hexagonal HfSeTe (P-6m2), on the lattice of MoSeTe | r2SCAN+rVV10 | density of states within about 0.2 eV of the Fermi level: 0.696 states/eV per atom
hexagonal ordered NiP0.5As0.5 (P-6m2), +3% biaxial strain in the (0001) plane | DFT-LDA | volume: 13.1 Å³ per atom
tetragonal thorium platinum silicide ThPt2Si2 (I4/mmm), -1.2% biaxial strain in the (100) plane | PET-MAD-S 1.6 (machine-learned potential) (remark: without LO-TO splitting) | highest zone-center phonon: 448 cm⁻¹
rhombohedral sodium niobium tungsten oxide NaNbWO6 (R3) | SevenNet-0 (machine-learned potential) | volume: 13.4 Å³ per atom
rhombohedral ordered GaP0.2Sb0.8 (R3m), on the lattice of In5PSb4 | DFT (PBE) | calculated band gap: 0.00 eV
monoclinic aluminum gallium nitride AlGa5N6 (Cm) | GFN1-xTB (tight binding) (remark: without LO-TO splitting) | highest zone-center phonon: 514 cm⁻¹
monoclinic Zr2Ti2CoPt intermetallic (C2/m), +2% biaxial strain in the (100) plane | PET-OMat-S (machine-learned potential) | volume: 17.5 Å³ per atom
Al3As2Sb (Imm2) | MACE-MPA-0 (machine-learned potential) | lowest optical phonon at the zone centre (negative if imaginary): 79.00 cm⁻¹
hexagonal molybdenum titanium carbide MoTiC2 (P-6m2) | PET-OMat-S (machine-learned potential) | lowest optical phonon at the zone centre (negative if imaginary): 260.4 cm⁻¹
4H-SiC, at 9 GPa | DFT (PBEsol) (remark: without LO-TO splitting) | highest zone-center phonon: 947 cm⁻¹; vs experiment: SiC (3-layer polytype, F-43m) at ambient pressure: highest zone-centre phonon = 795 cm⁻¹ (Raman)
Co9Cu (Amm2) | DFT (PBEsol) | magnetic moment: 1.45 μB per atom
tetragonal strontium scandium niobium oxide Sr2ScNbO6 (I4/m), -1.5% uniaxial strain along [100] | DFT (PBEsol) (remark: doubtful) | hole mass (harmonic mean over directions): 2.247 m_e
β-K2CO3 (C2/c) | DFT (PBEsol) | volume: 15.5 Å³ per atom; vs experiment: K2CO3 (P21/c): volume = 15.66 Å³/atom (diffraction)
monoclinic ordered Ge0.125Si0.875 (Pm) | GFN1-xTB (tight binding) | volume: 22.3 Å³ per atom
monoclinic TiSi5N8 (Pm) | DFT (PBE) | calculated smallest direct gap: 2.278 eV
CdZn2O3 (P63mc) | PET-OMat-S (machine-learned potential) | bulk modulus: 111 GPa